Formula  Space group  System  Theory  Calculated smallest direct gap [eV]  experimental value
In2GaAlSe6  #8  two-dimensional structure, 1-layer  DFT (LDA)  1.044  -
MgZnO2  C2/m  (010) surface, 6.0 Å film  RPBE  1.246  MgZnO2 (alloy, P63mc): band gap 4.5 eV (film)
ordered Sb2Se1.5Te1.5  #6  -  r2SCAN+D4  0.292  -
PbSe  -  (001) film, about 9 Å thick  hybrid DFT (HSE06)  1.338  -
ordered ZnS0.5Se0.5  #160  -  hybrid DFT (HSE06)  2.498  -
BiSb3Se3Te3  Pm  -  DFT (LDA)  0.171  -
germanium dioxide (GeO2)  -  thin film exposing the (001) face, ~7 Å thick, outermost Ge replaced by Ti  DFT-PBEsol  1.659  -
Li3AgPCl(11-20) surface  #160  film 14.2 angstroms in thickness  WC  1.540  -